[DFT-LDA] ordered Zr₀.₅Ti₀.₅ (P4/mmm, No. 123): mean density of states in a window of roughly ±0.4 eV centred on E_F = 1.533 states/eV per atom, ΔH_mix from the Fm3̄m end members Zr and Ti = 40.82 meV per atom
[OFR2] Hf₃Zn₂In (P4/mmm, No. 123), under uniaxial strain of +1% in the [001] direction: mean density of states in a window of roughly ±0.2 eV centred on E_F = 0.735 states/eV per atom
[DFT (PBEsol)] zinc-blende InSb (F-43m), +1.2% uniaxial strain along [110]: average volume per atom = 34.4 Å³ per atom [experimental value: unstrained InSb (F-43m): volume = 33.98 Å³/atom (diffraction)]
[SCAN] HfMnAuRh (F-43m), on the lattice of HfMnRuRh: mean density of states in a window of roughly ±0.2 eV centred on E_F = 0.545 states/eV per atom, ⟨v_F⟩ = 6.264 10⁵ m/s, spin polarization near the Fermi level = -17.01 %, largest on-site spin moment = 4.074 μ_B
[mBJ] ZrRu₂Si (Fm3̄m, No. 225), under uniaxial strain of -1% in the [001] direction: computed band gap = 0.21 eV
[DFT (PBEsol)] Al4PAs3 (Pmm2): lowest optical phonon frequency at Γ (imaginary shown as negative) = 84.38 1/cm, average high-frequency dielectric constant = 9.198, average lattice thermal conductivity at 300 K = 42.44 W/(m K), average κ_L at 300 K (isotopically pure) = 42.44 W/(m K), zero-frequency electronic refractive index (directional average) = 3.033
[OFR2] TiZr₂V (F4̄3m, No. 216), constrained to the TiNb₂V lattice: mean density of states in a window of roughly ±0.2 eV centred on E_F = 1.700 states/eV per atom, ⟨v_F⟩ = 3.309 10⁵ m/s
[DFT (PBEsol)] InAl₃As₂SbP (Pm, No. 6) (remark: without LO-TO splitting): highest optical phonon frequency at Γ = 378 1/cm
[r2SCAN+D3(BJ)-ATM] Au₂InSn (R3m, No. 160) (remark: doubtful): ⟨v_F⟩ = 10.95 10⁵ m/s
[DFT-LDA] TiAuAl (P6̄2m, No. 189): mean density of states in a window of roughly ±0.2 eV centred on E_F = 0.981 states/eV per atom
[r2SCAN meta-GGA] antifluorite lithium oxide, under uniaxial strain of +4.5% in the [001] direction: average volume per atom = 8.3 Å³ per atom [experimental value: unstrained Li2O (Fm-3m): volume = 8.26 Å³/atom (diffraction)]
[MN15-L] Al₄BAs₅ (R3m, No. 160): electron effective mass m* = 0.16 mₑ